First-principles data

r²SCAN predicts that MnRh2Pt6 (space group C2/m) (on the lattice of MnRh2Ni6) has an electronic density of states near the Fermi level (within about 0.2 eV) of 0.929 states/eV per atom, a near-E$_F$ spin polarization of 31.29 % and a maximum local spin moment of 3.304 Bohr magnetons.

MACE-MPA-0 (machine-learned potential) gives In2S3 (space group Cc) (-4.5% uniaxial strain along [010]) a V/N of 27 Å^3/atom. Measurements on unstrained In2S3 (R-3c) find a volume of 21.83 Å³/atom (diffraction).

HSE06 gives Ca$_2$Pd$_2$Zn (space group Immm) (+3.6% shear strain between [010] and [100]) an electronic density of states near the Fermi level (within about 0.2 eV) of 0.326 states/eV per atom, a total energy per atom referenced to zero strain of 3.212 meV per atom and a τ of 1.319 GPa.

PBEsol predicts that Fe$_5$Ga$_2$Al (space group I4/mmm) (no spin) has an electronic density of states near the Fermi level (within about 0.2 eV) of 1.597 states/eV per atom and a ΔE relative to the FM-initialized calculation of 121.2 meV per Fe atom.

SevenNet-l3i5+D3(BJ) (machine-learned potential) predicts that C8H19AlCl2N2 (space group No. 4) has a V/N of 9 Å^3/atom. As measured, C8H19AlCl2N2 (P21) has a volume of 9.81 Å³/atom (100 K, diffraction).

r²SCAN gives PdPt$_5$ (space group C2/m) (-2.25% uniaxial strain along [010]) an electronic density of states near the Fermi level (within about 0.2 eV) of 1.686 states/eV per atom, a total energy per atom referenced to zero strain of 5.570 meV per atom and a uniaxial tensile stress (negative in compression) of -5.877 GPa.

r²SCAN predicts that NbPt (space group Pnma) has an electronic density of states near the Fermi level (within about 0.4 eV) of 0.670 states/eV per atom, a G$_H$ of 72.52 GPa, a VRH Young's modulus of 197.2 GPa, a Poisson's ratio (Voigt–Reuss–Hill average) of 0.360, a longitudinal wave velocity of the polycrystalline aggregate of 4.793 km/s and a polycrystalline transverse sound velocity of 2.242 km/s.

r²SCAN predicts that PtCo$_4$Pd (space group P3m1) has a V/N of 12 Å^3/atom.

r²SCAN gives TaTiCo3Cu (space group R3m) (+1.6% uniaxial strain along [0001]) a theoretical bandgap of 0.0 eV.

PET-OMat-S (machine-learned potential) gives V$_2$InO$_6$ (space group C2/m) (+2.25% biaxial strain in the (001) plane) a total energy per atom referenced to zero strain of 9.954 meV per atom and a mean in-plane normal stress in the tension-positive convention of 5.785 GPa.

N12 gives BaCaAl$_4$Se$_4$Te$_4$ (space group C222) a 50th-percentile optical transition energy of 4.865 eV.

r2SCAN+rVV10 gives C8H32B6CrO2 (space group P21/c) (at 6 GPa) (remark: not the ground state) a lowest Γ-point phonon frequency excluding acoustic modes (imaginary reported as negative) of 20.14 cm^-1.

LDA gives Nb$_2$Cr$_3$Fe (space group R$\bar{3}$m) a net spin moment of 0.0 μB per atom.

r²SCAN predicts that TaNbCo$_5$Ni (space group P4/mmm) has a V/N of 12 Å^3/atom.

r2SCAN+rVV10 gives TaSn2PtS8 (space group P2/m) (-1% biaxial strain in the (001) plane) a lattice constant a of 6.139 angstrom, a unit-cell parameter b of 3.550 angstrom, a unit-cell parameter c of 11.70 angstrom, a mass density of 5.665 g/cm^3, a mean nearest-neighbour (NN) spacing of 2.487 angstrom and a shortest Sn–X distance (X in the first shell) of 2.536 angstrom.

rev-vdW-DF2 predicts that 2H-TaS$_2$ has an electronic density of states near the Fermi level (within about 0.2 eV) of 0.792 states/eV per atom and a relative total energy (R$\bar{3}$m phase taken as zero) of -18.45 meV per atom.